Simulation summary

Q: What does rev-vdW-DF2 give for trigonal ZrLi2Br6 (P-31m, trigonal)?
A: The lowest optical phonon at the zone centre (negative if imaginary) is 63.39 cm⁻¹.

Q: What does MACE-MPA-0 (machine-learned potential) give for monoclinic Sc6CN2 (C2/m, monoclinic)?
A: The shear modulus (Hill average) is 60.40 GPa, the Young's modulus (Hill average) is 149.0 GPa, the Poisson's ratio (Hill average) is 0.233, the longitudinal speed of sound in a polycrystal is 7.087 km/s, the transverse speed of sound in a polycrystal is 4.181 km/s and the elastic Debye temperature is 541.3 K.

Experimentally, unstrained NbGaO4 (C2) has a volume of 12.59 Å³/atom (diffraction).
Task: estimate the PET-OMat-S (machine-learned potential) result for monoclinic NbGaO4 (C2/m, monoclinic) (ε_[100] = -0.75%, uniaxial).
Answer: volume 13.0 Å³ per atom

In the lab, unstrained MgTe (F-43m) shows a band gap of 3.5 eV (quoted in the Experimental column of Table 1).
Task: estimate the PBEsol result for tetragonal MgTe (P4_2/mnm, tetragonal) (ε_[100] = +1%, uniaxial).
Answer: calculated band gap 2.34 eV

Task: estimate the rev-vdW-DF2 result for rhombohedral TiSiC2 (R3m, rhombohedral).
Answer: volume 10.9 Å³ per atom

Task: estimate the optB88-vdW result for orthorhombic Ni2GeSi (Pmc2_1, orthorhombic).
Answer: calculated band gap 0.00 eV

Task: estimate the rVV10 result for monoclinic V4S2Te3Se3 (Pm, monoclinic).
Answer: density of states within about 0.4 eV of the Fermi level 0.528 states/eV per atom, spin polarisation near the Fermi level -28.64 % and largest spin moment on one atom 0.872 μB

Q: What does r2SCAN give for tetragonal AuPt4Mn5 (P4/mmm, tetragonal) (ferromagnetic)?
A: The density of states within about 0.4 eV of the Fermi level is 0.298 states/eV per atom, the spin polarisation near the Fermi level is -13.89 % and the largest spin moment on one atom is 4.198 μB.

Q: What does SevenNet-l3i5+D3(BJ) (machine-learned potential) give for trigonal H8TiP2F6 (P-3m1, trigonal)?
A: The bulk modulus is 28 GPa.

Task: estimate the WC result for rhombohedral MoHf4 (R-3m, rhombohedral).
Answer: density of states within about 0.2 eV of the Fermi level 0.891 states/eV per atom, shear modulus (Hill average) 51.14 GPa, Young's modulus (Hill average) 136.1 GPa, elastic constant C11 203.5 GPa, elastic constant C12 99.06 GPa and elastic constant C13 90.31 GPa

Task: estimate the MACE-MPA-0 (machine-learned potential) result for Ta3Nb4 (I4/mmm).
Answer: elastic constant C44 4.48 GPa, Poisson's ratio (Hill average) 0.459, longitudinal speed of sound in a polycrystal 4.010 km/s, transverse speed of sound in a polycrystal 1.099 km/s and elastic Debye temperature 141.7 K

Q: What does HSE06 give for rhombohedral SnMgPb3Se5 (R3m, rhombohedral)?
A: The calculated band gap is 0.49 eV.

Task: estimate the r2SCAN result for cubic Ag7Cu (Fm-3m, cubic) (-1% isotropic strain within the (100) plane).
Answer: volume 16.5 Å³ per atom

Experiment gives Mo3S4 (R-3) a volume of 18.99 Å³/atom (diffraction).
Task: estimate the GAM result for Chevrel-phase Mo3S4.
Answer: volume 19.4 Å³ per atom

Q: What does WC give for MgCo2 (Fd-3m) (spins tetrahedral)?
A: The net moment is 0.00 μB per atom.

Task: estimate the PET-OMat-S (machine-learned potential) result for BaYCu2Ga2 (P-3m1) (-2.4% uniaxial strain along [1-100]).
Answer: volume 22.9 Å³ per atom

Measurements on MgGeP2 (sphalerite, F-43m) at ambient pressure find a band gap of 2.0 eV.
Q: What does DD-RSH-CAM give for chalcopyrite MgGeP2 (P = 4.5 GPa)?
A: The calculated smallest direct gap is 1.940 eV.

Q: What does EAM (force field) give for tetragonal CuAu2Ta (P4/mmm, tetragonal) (remark: doubtful: it relaxed to a cell whose proportions differ from the given one's by over 8%)?
A: The volume is 16.4 Å³ per atom.

Measurements on NiO (Fm-3m) find an ordered moment of 1.93 μB (for Ni).
Q: What does r2SCAN give for NiO (P3m1)?
A: The density of states within about 0.2 eV of the Fermi level is 0.381 states/eV per atom, the spin polarisation near the Fermi level is -99.98 % and the largest spin moment on one atom is 1.657 μB.

Task: estimate the r2SCAN+D3(BJ) result for HfTi4S10 (P-3m1) (-1.5% biaxial strain in the (0001) plane).
Answer: energy relative to the unstrained cell 5.787 meV/atom and mean in-plane stress, positive in tension -2.916 GPa

Task: estimate the WC result for monoclinic BiLi3O4 (P2/c, monoclinic) (remark: doubtful: it includes the strain energy of another functional's geometry).
Answer: energy of formation -1.55 eV per atom

Task: estimate the r2SCAN result for tetragonal Nb2La2BaO9 (I4/mmm, tetragonal) (ε_[100] = -1%, uniaxial).
Answer: calculated band gap 1.91 eV

Task: estimate the HSEsol result for monoclinic Ni3Ir3Ge2Si2 (Cm, monoclinic).
Answer: calculated band gap 0.00 eV

Task: estimate the HSE06 result for trigonal ZrTa2Sr3O9 (P-3m1, trigonal).
Answer: lowest optical phonon at the zone centre (negative if imaginary) 77.47 cm⁻¹

Task: estimate the MACE-MPA-0 (machine-learned potential) result for orthorhombic Ni3CuIr4 (Pmm2, orthorhombic).
Answer: energy relative to the Fmm2 order 2.493 meV/atom

Task: estimate the PET-OMat-S (machine-learned potential) result for MnCo4Al2Cd (Pmmm).
Answer: shear modulus (Hill average) 76.93 GPa, Young's modulus (Hill average) 198.4 GPa, Poisson's ratio (Hill average) 0.289, longitudinal speed of sound in a polycrystal 5.844 km/s, transverse speed of sound in a polycrystal 3.182 km/s and elastic Debye temperature 455.5 K

Q: What does r2SCAN give for monoclinic Ga6N2P3As (Cm, monoclinic)?
A: The mean distance from the Ga site to its first shell of neighbours is 2.134 Å.

Task: estimate the SevenNet-l3i5 (machine-learned potential) result for monoclinic Al4Co4WNbTi2 (Cm, monoclinic).
Answer: lowest optical phonon at the zone centre (negative if imaginary) 53.90 cm⁻¹

Q: What does mBJ give for CsZnCdBO3Cl2 (R3) (at 1 GPa)?
A: The calculated band gap is 5.48 eV.

Task: estimate the PBEsol result for monoclinic AlCuPt2 (P2/m, monoclinic) (ε_[001] = +1%, uniaxial).
Answer: density of states within about 0.2 eV of the Fermi level 0.504 states/eV per atom, mean Fermi velocity 5.008 10⁵ m/s, energy relative to the unstrained cell 0.492 meV/atom and uniaxial stress, positive in tension 1.380 GPa

Q: What does r2SCAN-L give for monoclinic Cu2SO3 (P2_1/c, monoclinic) (+1.6% isotropic strain within the (010) plane)?
A: The calculated band gap is 1.92 eV.

Q: What does r2SCAN give for NiAs-type AlAs (P63/mmc) (+2% uniaxial strain along [0001], other dimensions held)?
A: The density of states within about 0.2 eV of the Fermi level is 0.190 states/eV per atom, the mean Fermi velocity is 6.385 10⁵ m/s, the energy relative to the unstrained cell is 3.514 meV/atom and the uniaxial stress, positive in tension is 2.923 GPa.